Simulation summary

crystal; space group; case; measured; method; result
AuIn; Cmcm; (111) surface; -; r2SCAN+rVV10; work function 4.30 eV
rutile magnesium fluoride; -; -; band gap = 12.4 eV (reflectance); GW (G0W0@r2SCAN); theoretical band gap 12.54 eV